DFT results

We ran PBEsol+D3(BJ) on ordered GaP₀.₂₅As₀.₇₅ [R3m, #160] (+1% biaxial strain in the (0001) plane) and found that its calculated minimum direct band gap is 0.255 eV. When GaP0.25As0.75 (alloy, F-43m) is measured, the band gap is 1.72 eV (film, photoluminescence).
We ran PBE on Co₄Fe₉Mn₃ [Pmmm, #47] and found that its average DOS within approximately ±0.4 eV of the Fermi level is 0.979 states/eV per atom, its spin polarization near the Fermi level is 15.11 % and its largest local magnetic moment (spin contribution) is 2.444 μ_B.
When hafnium germanate (HfGeO₄) [Cmmm, #65] (+2% biaxial strain in the (001) plane) is calculated with GW (G0W0@PBE), the calculated minimum direct band gap is 3.413 eV.
We ran MACE-MPA-0+D3(BJ) (machine-learned potential) on ZrTiO4 [I41/amd] (+1.5% biaxial strain in the (100) plane) and found that its V/N is 12.8 Å^3/atom.
We ran r2SCAN on AuLa [Cmcm, #63] (remark: doubtful: it includes the strain energy of another functional's geometry) and found that its E_form is -0.91 eV per atom.
When LaYAl2O6 [I-42m] is calculated with PBE (remark: doubtful: it includes the strain energy of another functional's geometry), the E_form is -3.29 eV per atom.
When B₂NP [R3m, #160] is calculated with PET-OMat-S (machine-learned potential), the polycrystalline shear modulus in the Voigt-Reuss-Hill approximation is 187.3 GPa, the E_VRH is 435.9 GPa, the C11 is 431.6 GPa, the C12 is 82.48 GPa, the C13 is 85.77 GPa and the C33 is 593.8 GPa.
When GeSi5N8 [I-4] (+2% biaxial strain in the (001) plane) is calculated with PBEsol, the ΔE vs. the undeformed cell is 8.271 meV atom⁻¹ and the avg. in-plane stress (+ = tension) is 6.790 GPa.
We ran LDA on DyNiSb [F-43m] and found that its E_form is -0.90 eV per atom.
When BiSbSe3 [R3m] (+0.5% biaxial strain in the (0001) plane) is calculated with PBE+D3(BJ), the a-axis length is 4.106 Å, the c-axis length is 28.09 Å, the mass per unit volume is 6.896 g/cm³, the mean distance to the closest neighbouring atom is 2.869 Å, the shortest Bi–neighbor distance in the first coordination shell is 2.861 Å and the longest center-to-vertex distance in the Bi coordination polyhedron is 3.060 Å.
When SnFe₂SrO₆ [P4/mmm, #123] (at 1.5 GPa) is calculated with SevenNet-l3i5 (machine-learned potential), the V/N is 11.6 Å^3/atom.
When CuSnPF [P4/mmm, #123] is calculated with PBEsol, the average DOS within approximately ±0.2 eV of the Fermi level is 0.144 states/eV per atom.
When FeSe [P4/nmm] is calculated with rev-vdW-DF2 (remark: doubtful), the ρ0λ within the basal plane is 12.04 10⁻¹⁶ Ω m² and the ρ0 × λ (∥ c) is 245.0 10⁻¹⁶ Ω m².
We ran PBEsol on an isolated sheet of indium monoselenide (InSe) (+1.6% uniaxial strain in its plane, at right angles to a shortest lattice vector) and found that its ΔE vs. the undeformed cell is 1.291 meV atom⁻¹ and its uniaxial stress as force per unit width (positive for tension) is 0.795 N/m.
We ran PBE on a sheet of CoCrS2Br2 (-1% biaxial strain in its plane) and found that its mean distance to the closest neighbouring atom is 2.352 Å, its thickness d from the bottommost to the topmost atom is 5.612 Å, its shortest S–neighbor distance in the first coordination shell is 2.251 Å and its longest center-to-vertex distance in the S coordination polyhedron is 2.357 Å.
When NiPtIr₂Si₄ [Pm, #6] (+1.2% uniaxial strain along [100]) is calculated with PBE, the V/N is 14.3 Å^3/atom.
When CdSiN₂ [R3m, #160] is calculated with PBE, the mass per unit volume is 5.575 g/cm³, the mean distance to the closest neighbouring atom is 1.846 Å, the a-axis length is 3.169 Å, the c-axis length is 17.32 Å and the average Cd-site bond length (4 nearest neighbors) is 2.210 Å.
We ran LDA on Sn₆Mn₆Zr [P6/mmm, #191] and found that its largest local magnetic moment (spin contribution) is 2.492 μ_B. In the lab, it shows an ordered moment of 2.11 μB (for Mn, at 2 K, by neutron diffraction).
When H₂PbRu₂As₂O₁₀ [C2/m, #12] is calculated with PBE (remark: not the ground state), the E_form is -1.04 eV per atom.
We ran PBEsol on TaHfSr₂O₆ [I4/m, #87] and found that its V/N is 13.1 Å^3/atom.
When an isolated sheet of chromium triiodide (CrI₃) (+1.5% biaxial strain in its plane) is calculated with PBEsol, the total magnetic moment per atom is 0.75 μB/atom.
We ran r2SCAN on IrNi₃ [Pmm2, #25] (on the lattice of Ru3Ir) and found that its average DOS within approximately ±0.2 eV of the Fermi level is 1.262 states/eV per atom, its mean carrier speed at the Fermi energy is 2.349 10⁵ m/s, its spin polarization near the Fermi level is -60.21 % and its largest local magnetic moment (spin contribution) is 0.952 μ_B.
We ran r2SCAN on Fe6GaBi [P-6m2] (no spin) and found that its average DOS within approximately ±0.2 eV of the Fermi level is 2.474 states/eV per atom and its E − EFM (reference started ferromagnetic) is 1049 meV per Fe atom.
When AgAlW2O8 [C2/c] is calculated with PBEsol, the V/N is 11.1 Å^3/atom.
We ran mBJ on CdSnO2 [P21/m] (at 8 GPa) and found that its hole conductivity effective mass (directional harmonic mean) is 0.729 mₑ.
We ran PBE+U on Re₂NiRbO₈ [P3̄, #147] and found that its total magnetic moment per atom is 0.08 μB/atom.
When Gd₂SeP [R3̄m, #166] (+0.5% biaxial strain in the (0001) plane) is calculated with PBE, the total magnetic moment per atom is 0.00 μB/atom.
When Fe [I4/mmm] is calculated with MACE-MPA-0 (machine-learned potential) (remark: doubtful), the V/N is 10.3 Å^3/atom. In experiments on Fe (Im-3m), the volume is 11.78 Å³/atom (diffraction).
We ran LDA on CuSbPBr [P3m1, #156] (remark: doubtful: the gap is so narrow that the bands may be crossed or inverted) and found that its calculated minimum direct band gap is 0.653 eV.
We ran PBEsol on B1 magnesium sulfide and found that its a-axis length is 5.178 Å, its mass per unit volume is 2.696 g/cm³, its mean distance to the closest neighbouring atom is 2.589 Å, its shortest S–neighbor distance in the first coordination shell is 2.589 Å and its longest center-to-vertex distance in the S coordination polyhedron is 2.589 Å. Experiment gives it a = 5.2 Å (298 K, X-ray powder diffraction) and a density of 2.68 g/cm³ (cubic, 298 K).
When ZnPd₅Se [P4/mmm, #123] (on the lattice of Pd5CdSe) is calculated with MACE-MPA-0 (machine-learned potential), the min. optical phonon freq. at Γ (imag. as negative) is 69.24 1/cm.
When sodium peroxide (NaO) [Immm, #71] (-2.4% biaxial strain in the (010) plane) is calculated with PET-MAD-S 1.6+D3(BJ) (machine-learned potential), the ΔE vs. the undeformed cell is 5.297 meV atom⁻¹ and the avg. in-plane stress (+ = tension) is -2.904 GPa.